PBE run on fluorite-type LaH2 [Fm-3m] finished: volume = 15.1 Å³ per atom [experiment: volume 15.17 Å³/atom (diffraction)]
r²SCAN run on O6 Pb1 Sr1 Ti2 [No. 123], under 12 GPa pressure finished: volume = 11.4 Å³ per atom
PBEsol run on wurtzite indium monoantimonide finished: volume = 34.7 Å³ per atom [experiment: InSb (F-43m): volume 33.85 Å³/atom (diffraction)]
PBEsol run on Al4 Sr1 [No. 139] finished: volume = 21.8 Å³ per atom